DFT results

Q: What does DFT-PBEsol give for a (112̄0) slab of rhombohedral KInS₂ (R3̄m, no. 166) (t_film = 3.9 Å) (remark: doubtful: it includes the strain energy of another functional's geometry)?
A: The specific surface energy is 0.23 J/m^2.

Q: What does vdW-DF-cx give for a (001) slab of monoclinic Ni₃Al₄ (C2/m, no. 12) (t_film = 4.5 Å)?
A: The density of states N(E) averaged over approximately EF ± 0.2 eV is 0.583 states/eV per atom.

Q: What does DFT-PBE give for PtPdSi2 (Pmn21)?
A: The lattice parameter a is 3.580 Å, the b is 5.620 Å and the lattice parameter c is 6.049 Å.

Q: What does r2SCAN+D3(BJ) give for a neutral S vacancy (4-fold site) in Mo2SBr2 (Cmcm) (30-atom cell)?
A: The average outward relaxation of the first-neighbor shell around the defect is -0.045 Å and the maximum host-atom displacement Δr_max is 0.165 Å.

Task: estimate the rev-vdW-DF2 result for a substitutional Ag impurity at the Fe site in CdI2-type FeI₂ (1/8 substitution).
Answer: density of states N(E) averaged over approximately EF ± 0.4 eV 1.008 states/eV per atom, spin polarization P close to the Fermi level -12.09 %, total spin moment ms of the cell 3.322 μB and largest atomic spin magnetic moment 3.401 μB

Q: What does PET-OMAD-S (machine-learned potential) give for hexagonal Cu₃Zn (P6̄m2, no. 187)?
A: The average volume per atom is 11.9 Å³ per atom.

Q: What does DFT-PBE give for a neutral Sb-on-As antisite in trigonal ordered GaAs₀.₅Sb₀.₅ (P3m1, no. 156) (36-atom supercell, elemental reference states)?
A: The ΔEf is 0.29 eV.

Task: estimate the DFT-PBE result for Cd substituting for Mn (site 1 of 2) in BiMn2SbO6 (R3) (1 in 6).
Answer: total spin moment ms of the cell 19 μB and largest atomic spin magnetic moment 3.870 μB

Task: estimate the DFT-r2SCAN result for beta-Co.
Answer: compression modulus 216 GPa
As measured, it has a bulk modulus of 182 GPa (300 K).

Q: What does LDA (VWN) give for a (001)-cut slab of Co₃Pd₂ (approximately 8 Å thick, {210} in cubic notation)?
A: The magnetization M is 1.23 μB per atom.

Q: What does WC give for defect chalcopyrite ZnGa₂Te₄ (I4̄, no. 82)?
A: The formation energy per atom is -0.34 eV per atom.

Q: What does DFT (LDA) give for a sheet of BN?
A: The EA is 1.49 eV.